Task: estimate the SevenNet-l3i5 (machine-learned potential) result for zinc blende Si0.5Ge0.5.
Answer: bulk modulus B 79 GPa

Task: estimate the DFT (LDA) result for a two-dimensional structure of CdGeI6.
Answer: VBM depth below vacuum 5.95 eV

Q: What does DFT-PBEsol give for NiZrSi2 [Pmn21, no. 31] (biaxially strained by -1.5% in the (100) plane)?
A: The volume per atom is 13.8 Å^3/atom.

Q: What does HSE06@PBE give for β-NaS (biaxially strained by +3% in the (0001) plane)?
A: The calculated minimum direct band gap is 2.420 eV.

Task: estimate the DFT-PBEsol result for L10 NiCo (external pressure of 15 GPa).
Answer: lattice parameter along the a axis 2.381 Å, lattice parameter c 3.466 Å, mass density 9.943 g cm⁻³, avg. NN distance rNN 2.381 Å, minimum first-shell distance around Ni 2.381 Å and longest Ni bond length in the first coordination shell 2.416 Å

Q: What does PBE0 give for ordered Cd0.5Zn0.5WO4 [P2, no. 3] (biaxially strained by -0.8% in the (100) plane)?
A: The calculated VBM–CBM gap is 5.03 eV.

Q: What does DFT-PBE give for HfTi2Sr3O9 [P4/mmm, no. 123] (biaxially strained by +0.75% in the (001) plane)?
A: The E_strain is 1.450 meV atom⁻¹ and the avg. in-plane stress (+ = tension) is 2.610 GPa.

Task: estimate the DFT-PBEsol result for Ti2SnPb3O9 [P4/mmm, no. 123].
Answer: formation energy per atom -2.08 eV atom⁻¹

Measurements on GaAgTe2 (I-42d) find a melting point of 717 °C.
Task: estimate the DFT-r2SCAN result for chalcopyrite GaAgTe2.
Answer: Tm 949.3 K

Q: What does DFT (LDA) give for Fe3C [Pnma] (+1.5% biaxial strain in the (100) plane, other dimensions held)?
A: The N(E) within ~0.4 eV of EF is 0.812 states/eV per atom, the spin polarization near the Fermi level is -19.78 % and the largest single-site spin moment (m_max) is 1.995 μ_B.

Q: What does DFT-PBEsol give for CsMgF3 [Pm-3m] (+2.4% biaxial strain in the (001) plane)?
A: The static dielectric constant is 8.8.

Task: estimate the DFT-PBE result for Ga2WB2 [Imm2, no. 44] (biaxially strained by -1.6% in the (100) plane) (remark: doubtful).
Answer: N(E) within ~0.2 eV of EF 0.061 states/eV per atom and E_strain 7.329 meV atom⁻¹

Q: What does DFT-r2SCAN give for Cr2VO6 [P42/mnm, no. 136]?
A: The largest single-site spin moment (m_max) is 2.530 μ_B.

Task: estimate the DFT-PBE result for EuPbHfTiO6 [F-43m].
Answer: largest single-site spin moment (m_max) 6.565 μ_B

Q: What does SevenNet-l3i5 (machine-learned potential) give for NbTaTiC3 [P-3m1, no. 164] (33% unlike-species pairs, P-3m1 ordering)?
A: The bulk modulus B is 282 GPa.

Q: What does MACE-MPA-0 (machine-learned potential) give for ordered Mg0.75Cd0.125Zn0.125Se [C2/m, no. 12]?
A: The volume per atom is 21.1 Å^3/atom.

Task: estimate the DFT-r2SCAN result for ordered Mg0.75Zn0.25S [P3m1, no. 156].
Answer: calculated minimum direct band gap 3.313 eV

Task: estimate the DFT (LDA) result for ordered InP0.5As0.5 [P3m1, no. 156] (uniaxial ε_[0001] = -1.5%, ε⊥ = 0) (remark: doubtful: the gap is so narrow that the bands may be crossed or inverted).
Answer: calculated VBM–CBM gap 0.13 eV

Measurements on In0.5Ga1.5O3 (alloy) find a band gap of 4.55 eV (film).
Task: estimate the B3LYP result for ordered In0.5Ga1.5O3 [Cm, no. 8] (biaxially strained by -2% in the (010) plane).
Answer: calculated VBM–CBM gap 3.83 eV

Q: What does DFT-PBE give for ordered In0.125Ga0.75Al0.125N [P-42m, no. 111] (ε_biax = +2.4% in the (001) plane, all other strains zero)?
A: The E_strain is 13.99 meV atom⁻¹ and the avg. in-plane stress (+ = tension) is 8.026 GPa.

Q: What does DFT-PBEsol give for CoIrRuTa [Pmmm, no. 47]?
A: The S-wave velocity of the polycrystalline material is 3.163 km s⁻¹ and the Debye temperature from elastic wave velocities is 439.5 K.

Measurements on unstrained TlMnF3 (Pm-3m) find an ordered moment of 4.9 μB (for Mn, neutron powder diffraction).
Task: estimate the TPSS result for TlMnF3 [Pm-3m] (+0.75% uniaxial strain along [001]).
Answer: largest single-site spin moment (m_max) 4.487 μ_B

Q: What does DFT-PBE give for ordered Hf0.5Zr0.5O2 [P-4m2, no. 115] (biaxially strained by -1% in the (001) plane)?
A: The E_strain is 4.239 meV atom⁻¹ and the avg. in-plane stress (+ = tension) is -5.656 GPa.

Q: What does SevenNet-l3i5 (machine-learned potential) give for Ag3Pd3Fe2 [P4mm, no. 99]?
A: The c44 is 49.86 GPa.